Computed values

Ru-Ag-Cu compound RuAgCu2 [No. 156] by DFT-PBE → average volume per atom 14 A^3/atom
AlBAs2 [No. 160], pressurized to 20 GPa by PET-OMat-S (machine-learned potential) → average volume per atom 16 A^3/atom
KF [Fm-3m] by DFT (LDA) → average volume per atom 17 A^3/atom; vs experiment: volume = 19.11 Å³/atom (diffraction)
ordered Sc0.5Al0.5N [No. 129] by TPSS → average volume per atom 10 A^3/atom